Computed values

Within HSE06, tetragonal yttrium pyrogermanate (P4₃2₁2) is found to have an average volume per atom of 13 Å3/atom. When it is measured, the volume is 13.02 Å³/atom (diffraction).

Within PBEsol, orthorhombic ZrSc₃N₄ (Cmmm) is found to have an average volume per atom of 11 Å3/atom.

tetragonal Ni₄Mg₂C (I4₁/amd) was studied in PBEsol, where its average volume per atom equals 11 Å3/atom.

orthorhombic Ti₂HfO₆ (Pbcn) was studied in r2SCAN, where its average volume per atom equals 10 Å3/atom.

Within HSE06, double perovskite barium lutetium tantalate is found to have an average volume per atom of 15 Å3/atom.

YMn4Al8 (I4/mmm) was studied in r2SCAN, where its average volume per atom equals 15 Å3/atom.

Within r2SCAN+U, triclinic W₂MnLi₂O₈ (P-1) is found to have an average volume per atom of 11 Å3/atom.

orthorhombic EuO₄N (Aem2) was studied in r2SCAN+rVV10, where its average volume per atom equals 12 Å3/atom.

Within HSEsol, La11Au12SnBi16 (P-4) is found to have an average volume per atom of 27 Å3/atom.

Within r2SCAN, orthorhombic Zr₂HfYN₄ (Cmmm) is found to have an average volume per atom of 12 Å3/atom.

rhombohedral Na₂SnS₂O₈ (R-3m) was studied in r2SCAN, where its average volume per atom equals 12 Å3/atom.

monoclinic Ga₂Mg₆Sr (C2/m) was studied in r2SCAN, where its average volume per atom equals 24 Å3/atom.

tetragonal MoTa₂ (I4/mmm) was studied in r2SCAN, where its average volume per atom equals 17 Å3/atom.

monoclinic TiScN₂ (C2/m) was studied in r2SCAN, where its average volume per atom equals 10 Å3/atom.

Ta2WOs (Fm-3m) was studied in r2SCAN, where its average volume per atom equals 16 Å3/atom.

tetragonal CdMg₂Se₃ (I-4m2) was studied in r2SCAN+rVV10, where its average volume per atom equals 27 Å3/atom.

orthorhombic ordered Mg₂W₀.₈₇₅Mo₀.₁₂₅O₅ (Fmm2) was studied in r2SCANh, where its average volume per atom equals 12 Å3/atom.

Within r2SCAN, monoclinic ZrNi₂Ge (P2₁/c) is found to have an average volume per atom of 14 Å3/atom.

Within r2SCAN, Zr4PS5 (C2/m) is found to have an average volume per atom of 21 Å3/atom.

Within r2SCAN, trigonal In₂ZnPt₂ (P-3m1) is found to have an average volume per atom of 19 Å3/atom.

trigonal ZnNdI (P-3m1) was studied in rev-vdW-DF2, where its average volume per atom equals 30 Å3/atom.

rhombohedral Ti₃Y₄GeO₁₄ (R-3m) was studied in r2SCAN, where its average volume per atom equals 12 Å3/atom.

Within r2SCAN, rhombohedral ordered Hf₁.₅Zr₀.₅C (R-3m) is found to have an average volume per atom of 17 Å3/atom.

Within r2SCAN, tetragonal Be₃Pd (I4/mmm) is found to have an average volume per atom of 10 Å3/atom.